{"formula": "cubic CuLaO3", "case": "at 4 GPa", "measured": "CuLaO3 (P4/mmm) at ambient pressure: volume 11.59 Å³/atom (diffraction)", "xc": "HSE12s", "cell volume per atom [Å^3/atom]": 10.9}
{"formula": "InPd2Li", "sg": "Fm-3m, #225", "xc": "RPA@r2SCAN", "remark": "doubtful: it includes the strain energy of another functional's geometry", "enthalpy of formation [eV atom⁻¹]": -0.63}
{"formula": "Fe4Pt5Ni", "sg": "P4/mmm", "xc": "PET-OMat-S (machine-learned potential)", "Hill-averaged shear modulus G_H [GPa]": 84.96, "Young's modulus (Voigt–Reuss–Hill average) [GPa]": 220.5, "elastic stiffness constant C11 [GPa]": 323.2, "elastic stiffness constant C12 [GPa]": 60.66, "elastic stiffness constant C13 [GPa]": 148.3, "elastic stiffness constant C33 [GPa]": 281.6}
{"formula": "FeNaRb2Br6", "sg": "Fm-3m, #225", "xc": "GGA-PBEsol", "remark": "not the ground state", "enthalpy of formation [eV atom⁻¹]": -1.30}
{"formula": "In2PdRh", "sg": "P4/mmm, #123", "case": "started as P4/mmm (form 1)", "xc": "r²SCAN", "cell volume per atom [Å^3/atom]": 16.9}
{"formula": "bismuth oxyfluoride", "sg": "P3m1, #156", "measured": "BiOF (zavaritskite, P4/nmm): refractive index 2.213 (at 589 nm)", "xc": "r2SCAN+D3(BJ)", "energy at which optical absorption first reaches 10 per micrometre [eV]": 2.883, "reflectance at 589 nm [%]": 17.05, "n at 589 nm": 2.407, "extinction coefficient k at 589 nm": 0.000, "n at 193 nm": 1.386, "extinction coefficient k at 193 nm": 1.389}
{"formula": "C6H6N4O2", "sg": "P-1", "case": "-2% biaxial strain in the (100) plane", "xc": "HISS", "calculated band gap [eV]": 4.62}
{"formula": "Zr3LiO6", "sg": "Cm, #8", "xc": "MACE-MPA-0 (machine-learned potential)", "Hill-averaged shear modulus G_H [GPa]": 41.67, "Young's modulus (Voigt–Reuss–Hill average) [GPa]": 112.5, "Poisson's ratio (Hill)": 0.350, "isotropic aggregate V_P [km/s]": 6.103, "polycrystalline transverse sound velocity [km/s]": 2.932, "θ_D from elastic constants [K]": 418.5}
{"formula": "TaHfK2O6", "sg": "P4/mmm, #123", "xc": "LDA (VWN)", "density of electronic states g(E) within roughly 0.2 eV on either side of the Fermi level [states/eV per atom]": 0.562}
{"formula": "AlInAsSb", "sg": "P4/mmm, #123", "xc": "HSE12", "calculated band gap [eV]": 0.00}
{"formula": "Cr8Re", "sg": "I4/mmm, #139", "xc": "LDA", "density of electronic states g(E) within roughly 0.2 eV on either side of the Fermi level [states/eV per atom]": 0.846}
{"formula": "VCoO4", "sg": "Cmmm, #65", "case": "+1% biaxial strain in the (100) plane", "xc": "r²SCAN", "cell volume per atom [Å^3/atom]": 9.2}
{"formula": "Co5Ta4P5", "sg": "I-4, #82", "case": "at 4 GPa", "xc": "HSE06", "cell volume per atom [Å^3/atom]": 14.2}
{"formula": "NiCoV2Si2", "sg": "P-4m2, #115", "xc": "MACE-MPA-0 (machine-learned potential)", "lowest optical phonon frequency at Γ (imaginary shown as negative) [cm⁻¹]": 162.1}
{"formula": "Hf2VNiSi4", "sg": "Pmm2", "xc": "LDA", "calculated band gap [eV]": 0.00}
{"formula": "C12H8AgN5Se3", "sg": "C2", "xc": "rVV10", "cell volume per atom [Å^3/atom]": 13.0}